According to an estimate of Ce³⁺'s light (r²SCAN+U ΔSCF and a learned potential's force constants), LiGd2SiB3O10 [P-1] has an estimated Stokes shift for trivalent cerium of 0.15 eV and an estimated spectral width of each of the two luminescence bands of trivalent cerium at room temperature of 173 meV.
At the r2SCAN meta-GGA level, a (010) slab of Pd5Ag4Al [Cmmm, #65] shows a work function φ of 4.33 eV.
At the r2SCAN meta-GGA level, Ta9S5 [Aem2, #39] shows a bulk elastic modulus of 142 GPa.
At the band alignment in G0W0 (on r²SCAN's bands) level, a (11-20) slab of mercury(II) fluoride [P63mc, #186] (remark: a learned potential puts a cut that couldn't be used 0.15 J/m² lower) shows a quasiparticle ionisation energy (IE) from G_0W_0 of 8.88 eV and a depth of the G0W0 conduction band minimum below the vacuum level at the most stable surface of 5.58 eV.